Simulation summary

We ran r2SCAN on K2CdTiO4 (I-4) and found that its lattice constant a is 5.907 Å, its lattice constant c is 7.943 Å, its density is 3.625 g/cm³, its mean distance to the nearest neighbour is 2.094 Å, its shortest distance from O to its first shell of neighbours is 1.825 Å and its longest distance from O to its first shell of neighbours is 1.825 Å. We ran PBEsol on GaAlPAs (Pmm2) (+2.25% biaxial strain in the (100) plane) and found that its lattice constant a is 3.885 Å, its lattice constant b is 4.023 Å, its lattice constant c is 5.681 Å, its density is 3.789 g/cm³, its mean distance to the nearest neighbour is 2.414 Å and its shortest distance from Ga to its first shell of neighbours is 2.392 Å. We ran HSE06 on MgTa2O6 (P42/mnm) (-1.5% uniaxial strain along [110]) and found that its lattice constant a is 4.686 Å, its lattice constant c is 9.231 Å, its density is 7.902 g/cm³, its mean distance to the nearest neighbour is 1.984 Å, its shortest distance from Ta to its first shell of neighbours is 1.965 Å and its longest distance from Ta to its first shell of neighbours is 1.990 Å. In experiments on unstrained MgTa2O6 (P42/mnm), a = 4.719, c = 9.213 Å (polycrystal, X-ray diffraction). When Pt<sub>9</sub>LiAg<sub>2</sub> (P-3m1, no. 164) (-1.6% equibiaxial strain in (0001)) is calculated with r2SCAN, the lattice constant a is 5.472 Å, the lattice constant c is 6.934 Å, the density is 18.27 g/cm³, the mean distance to the nearest neighbour is 2.722 Å, the shortest distance from Pt to its first shell of neighbours is 2.707 Å and the longest distance from Pt to its first shell of neighbours is 2.869 Å.